Calculations on a Si atom occupying a C lattice site in HfW2C2 in R-3m, no. 166 (1 in 14) with r2SCAN yield a DOS within ~0.4 eV of EF of 0.406 states/eV per atom.
With r2SCAN, we obtain for La2CuZnSi2(11-20) surface in P-6m2, no. 187 (8.3 Å film) an E_vac − EF of 3.4 eV.
Calculations on a neutral Zn vacancy (site 1 of 2) in MgSnZn2O4 in Cm, no. 8 (32-atom cell, from the pure elements) with r2SCAN yield an E_form of 1.6 eV.
With SG4, we obtain for CdZnTe2 in C2, no. 5 a calculated widest band gap in the vicinity of the Fermi level of 0.919 eV and a calculated energy separation between the highest filled and lowest empty states of 0.919 eV.
With M06-SX, we obtain for a neutral Se interstitial in RbAg3Se2 in C2/m, no. 12 (36-atom cell) a calculated widest band gap in the vicinity of the Fermi level of 1.392 eV and a calculated energy separation between the highest filled and lowest empty states of 1.392 eV.
Calculations on a Mo atom occupying a Ta lattice site in a sheet of PtTa2Se6 (1 in 6) with r2SCAN-L (remark: doubtful) yield an E_vac − EF of 4.9 eV.
With PBEsol, we obtain for a Br atom occupying a Te lattice site in rock-salt NpTe (1 in 16) an energy of substitution of 0.2 eV.
With r2SCAN+SOC, we obtain for a neutral Zr vacancy (site 1 of 3) in Hf3Zr3C2N4 in P3m1 (36-atom cell, from the pure elements) (remark: doubtful: it includes the strain energy of another functional's geometry) an E_form of 5.2 eV.
Calculations on an Os atom occupying a Fe lattice site in Ru3FeGa2 in P4/mmm, no. 123 (1 in 4) with PBEsol yield a lattice parameter a of 2.951 Å, a unit-cell edge length c of 9.068 Å, an average distance from the impurity site to the 8 nearest atoms of 2.603 Å and a ΔV_atom/V_atom of 1.079 %.
With TM, we obtain for HfZrTi2N4(11-20) surface in R-3m, no. 166 (7.8 Å film) an E_vac − EF of 3.2 eV.
Calculations on a neutral Zn-on-Mg antisite defect in MgZn2O3 in Pmn2_1, no. 31 (48-atom cell) with M08-SO yield a calculated widest band gap in the vicinity of the Fermi level of 5.325 eV and a calculated energy separation between the highest filled and lowest empty states of 5.325 eV. In experiments on MgZn2O3 (alloy, P63mc), the band gap is 3.99 eV (film, optical transmission).
With LDA, we obtain for a neutral In vacancy (site 2 of 2) in In2GaAl3P6 in P3m1 (36-atom cell) a highest spin moment of any atom of 0.243 μ_B.
Calculations on the (110) surface of PdNi2Al3 in P4/mmm (8.2 Å film) with HSE03 (remark: doubtful: it includes the strain energy of another functional's geometry) yield a specific surface energy of 1.6 J m⁻².
Calculations on a Nb atom occupying a W lattice site in monoclinic WP2 (1 in 12) with HSE06 yield an energy of substitution of -1.0 eV.
Calculations on a Mn atom occupying a Si lattice site in wadsleyite (Mg2SiO4) in Imma, no. 74 (1 in 8) with r2SCAN+rVV10 (remark: doubtful: the cell isn't fully relaxed) yield a net spin magnetization integrated over the cell of 3 μ_B and a highest spin moment of any atom of 2.428 μ_B.
Calculations on Ga6Te4SeS in Cm with HSE12 yield a me* of 0.31 m₀.
Calculations on Mn2RuC6N6 in P-31m with TM yield a highest spin moment of any atom of 4.425 μ_B.
Calculations on Au6Ag5In(001) surface in Immm, no. 71 (18.2 Å film) with r2SCAN yield an E_vac − EF of 4.5 eV.
With PBEsol, we obtain for Li2TlAsS4 in I-42m, no. 121 a Hill shear modulus of 14.19 GPa, a VRH Young's modulus of 36.90 GPa, an elastic modulus C11 of 60.70 GPa, an elastic modulus C12 of 33.09 GPa and an elastic modulus C13 of 19.07 GPa.
With PBEsol, we obtain for YCuZnAl2 in I4mm (remark: doubtful: the average over energy may be far from the value at the Fermi level itself, and can even change the other way) a DOS within ~0.4 eV of EF of 0.396 states/eV per atom.
With PBEsol+DMFT, we obtain for V2Ru(11-20) surface in P-3m1, no. 164 (10.3 Å film) a calculated energy gap of 0.0 eV.
With HSE06, we obtain for Pd6Cu5Ge(010) surface in Cmmm, no. 65 (12.6 Å film) an E_vac − EF of 4.6 eV.
With HISS, we obtain for the (010) surface of Rb2CaBr4 in C2/m (10.8 Å film) a calculated energy gap of 5.3 eV.
With r2SCAN+SOC, we obtain for a neutral Zr vacancy (site 3 of 4) in HfZr5N3 in Cmmm, no. 65 (36-atom cell) a DOS within ~0.4 eV of EF of 0.526 states/eV per atom.
Calculations on the (0001) surface of Sc2Hf2Co3 in R-3m (14.0 Å film) with HSE06 yield an E_vac − EF of 3.0 eV.
With rev-vdW-DF2, we obtain for ZrHf2S6 in P-31m a ΔHf of -1.7 eV per atom.
Calculations on Cu2ZnSiSSe3(010) surface in Cm, no. 8 (3.8 Å film) with PBEsol yield a specific surface energy of 0.5 J m⁻².
Calculations on YAu2Al2(100) surface in I4/mmm, no. 139 (6.1 Å film) with TM yield an E_vac − EF of 4.0 eV.
With MACE-MPA-0 (machine-learned potential), we obtain for Y3ScGa2Se6 in Cm, no. 8 a Hill shear modulus of 27.80 GPa, a VRH Young's modulus of 71.12 GPa, an ω_max(Γ) of the simulation cell of 172.8 cm⁻¹, a formation energy referenced to the R3m phases of YScSe2 and YGaSe2 of 11.98 meV/atom, a VRH Poisson's ratio of 0.279 and an isotropic aggregate VP of 4.173 km/s.
With BLYP, we obtain for the (10-10) surface of AgCuAl3 in P-3m1 (11.0 Å film) (remark: doubtful) a DOS within ~0.2 eV of EF of 0.398 states/eV per atom.
Calculations on a Zr atom occupying a Ti lattice site in WTiC2 in Pmm2, no. 25 (1 in 8) with HSE06 (remark: doubtful: the cell isn't fully relaxed) yield an energy of substitution of 0.3 eV.
Calculations on NbVO5(010) surface in P2_1/m, no. 11 (3.7 Å film) with HISS yield a calculated minimum direct band gap of 4.632 eV.